tetragonal Na$_{2}$TaNbO$_{6}$ (space group #123) by GGA-PBE => calculated smallest direct gap 2.077 eV
trigonal MgZn$_{2}$Se$_{3}$ (space group #156) by DFT-LDA => calculated smallest direct gap 1.679 eV
tetragonal ScInN$_{2}$ (space group #123) by DFT-LDA => calculated smallest direct gap 0.969 eV
orthorhombic SiO$_{2}$ (space group #33), under uniaxial strain of +3.6% in the [001] direction, other dimensions fixed by GGA-PBEsol => calculated smallest direct gap 5.533 eV; vs lab value: unstrained SiO2 (P42/mnm): optical gap = 8.75 eV (single crystal, 290 K, optical absorption threshold)
monoclinic Hf$_{3}$Si$_{3}$N$_{8}$ (space group #5), P = 20 GPa by GGA-PBEsol => calculated smallest direct gap 1.653 eV
tetragonal Ba$_{2}$ZrTiO$_{6}$ (space group #123), +2% (110) biaxial strain, out-of-plane dimension fixed by r²SCAN => calculated smallest direct gap 2.620 eV
pyrite-type SnO2 (space group Pa-3) by HSE => calculated smallest direct gap 2.493 eV; vs lab value: SnO2 (P42/mnm): band gap = 3.6 eV (bulk)
SnBiScSe$_{4}$, isolated sheet by HSE03 => calculated smallest direct gap 1.276 eV
YSc2GaN4 (space group P4/mmm) by GW (G0W0 from PBE) => calculated smallest direct gap 0.953 eV
ZrO2 (space group C2/m), on the lattice of TiO2 by GGA-PBE => calculated smallest direct gap 3.937 eV; vs lab value: unstrained ZrO2 (monoclinic, P21/c): smallest direct gap = 5.3 eV (electron energy loss spectroscopy)
monoclinic ZrGe$_{2}$Si$_{3}$N$_{8}$ (space group #6) by r2SCAN0 => calculated smallest direct gap 4.907 eV
orthorhombic Na$_{2}$Ge$_{2}$Se$_{5}$ (space group #63), uniaxially strained by -0.8% along [010] by HSE => calculated smallest direct gap 2.689 eV
tetragonal LaAgTa$_{2}$O$_{7}$ (space group #119), uniaxially strained by -2% along [110] by HSEsol => calculated smallest direct gap 2.680 eV
cubic HfNiSi (space group #216), -2.25% (001) biaxial strain, out-of-plane dimension fixed by GGA-PBE => calculated smallest direct gap 1.036 eV
tetragonal AlBN$_{2}$ (space group #115) by GGA-PBE => calculated smallest direct gap 3.066 eV
hexagonal GaBN$_{2}$ (space group #189), P = 0.5 GPa by HSE06@PBE => calculated smallest direct gap 3.593 eV
trigonal TiSiC$_{2}$ (space group #156) by HSEsol => calculated smallest direct gap 2.144 eV
cubic perovskite KZnF$_{3}$ (space group #221), uniaxially strained by -2.4% along [001] by GW (G0W0 from PBE) => calculated smallest direct gap 8.519 eV
CdBr$_{2}$, isolated sheet by GGA-PBE => calculated smallest direct gap 3.391 eV
wolframite-type InNbO$_{4}$ by HSE => calculated smallest direct gap 4.939 eV
zinc-blende SiC, uniaxially strained by +1% along [110] by GW (G0W0 from PBE) => calculated smallest direct gap 5.530 eV; vs lab value: unstrained SiC (3C, F-43m): smallest direct gap = 5.8 eV (X5v-X1c critical point transition, assigned with band calculation, reflectivity)
TaVO5 (space group P2/m), at 10 GPa by HSE => calculated smallest direct gap 2.190 eV
trigonal GaAlN$_{2}$ (space group #156) by HSE => calculated smallest direct gap 4.128 eV
CdTe by HSE => calculated smallest direct gap 1.365 eV; vs lab value: band gap = 1.5 eV (zinc blende)
monoclinic Sr$_{3}$Si$_{2}$P$_{4}$ (space group #15) by PBEsol+D3 => calculated smallest direct gap 1.056 eV
MgMnO3 (space group R-3) by PBEsol+U => calculated smallest direct gap 2.643 eV
orthorhombic Ga$_{2}$PAs (space group #35) by HSE06@PBE => calculated smallest direct gap 1.980 eV; vs lab value: GaP0.5As0.5 (alloy, F-43m): smallest direct gap = 2.04 eV (polycrystal, 1e+17 carriers per cm³, 300 K, electroreflectance)
rhombohedral MgSnAs$_{2}$ (space group #160), uniaxially strained by -4.5% along [0001] by r²SCAN (remark: doubtful: the gap is so narrow that the bands may be crossed or inverted) => calculated smallest direct gap 0.038 eV
rhombohedral GeTe, (11$\bar{2}$0) in-plane biaxial strain of -0.8% by HSE06@PBE => calculated smallest direct gap 0.693 eV
cubic PbTiO$_{3}$ (space group #221), relaxed from Pmmm by GGA-PBEsol => calculated smallest direct gap 1.561 eV
NaBiHf2O6 (space group P4mm) by HSE => calculated smallest direct gap 4.139 eV
monoclinic SnGeSb$_{4}$Te$_{8}$ (space group #12), (100) in-plane biaxial strain of +2% by DFT-LDA (remark: doubtful: the gap is so narrow that the bands may be crossed or inverted) => calculated smallest direct gap 0.068 eV